DFT results

## GaMgCr8 (space group P-1, triclinic)
DFT (PBEsol) results
theoretical band gap: 0.00 eV

## Hf2TiCN2 (space group I4mm, tetragonal), in the TiNb2CN2 lattice
HSE03 results
theoretical band gap: 0.00 eV

## barium hexafluorozirconate (space group Cmme, orthorhombic), (001) biaxial strain, ε = +3%
GW (G0W0 from HSE06) results
theoretical band gap: 10.91 eV

## AlIn2Ti3 (space group P4/mmm, tetragonal), in the Sc3In2Al lattice
DFT (PBEsol) results
theoretical band gap: 0.00 eV

## PtPdTi6 (space group Pm-3, cubic), (110) plane strained biaxially by +2.25%, remaining dimensions unchanged
r2SCAN meta-GGA results
theoretical band gap: 0.00 eV

## GaAg3P2O8 (space group C2/m, monoclinic), in the Na3GaP2O8 lattice
DFT-LDA results
theoretical band gap: 1.42 eV

## CoIrRuNb (space group Pmmm, orthorhombic)
WC+SOC results
theoretical band gap: 0.00 eV

## InLiNa2Br2Cl4 (space group P1, triclinic), uniaxial [100] strain of -0.8%
HSE06 hybrid DFT results
theoretical band gap: 4.65 eV

## Ni3AgCu2O6 (space group C2/m, monoclinic)
HSE06 hybrid DFT results
remark: doubtful
theoretical band gap: 0.00 eV

## ZrTa3Al2C2 (space group P3m1)
vdW-DF2 results
theoretical band gap: 0.00 eV

## Fr2AgAsCl6 (space group Fm-3m), -2.4% biaxial strain in the (001) plane
HSE06 hybrid DFT results
theoretical band gap: 1.99 eV

## CdHg3STe3 (space group Amm2), +1.6% biaxial strain in the (001) plane, other dimensions held
PBEsol+D3(BJ) results
theoretical band gap: 0.00 eV

## K2Rb2SeS (space group Pmn21, orthorhombic), (010) biaxial strain, ε = +0.5%
HSE06 hybrid DFT results
theoretical band gap: 3.05 eV

## SrSi2-type barium disilicide, (001) plane strained biaxially by +2.4%, remaining dimensions unchanged
SOGGA results
theoretical band gap: 0.00 eV
observed: unstrained BaSi2 (Pnma): band gap 1.24 eV (diffuse reflectance)

## RuMgO4 (space group Pnc2, orthorhombic)
TM results
theoretical band gap: 0.00 eV

## enargite-type copper thiophosphate, (010) biaxial strain, ε = -1.5%
B3PW91 results
theoretical band gap: 2.67 eV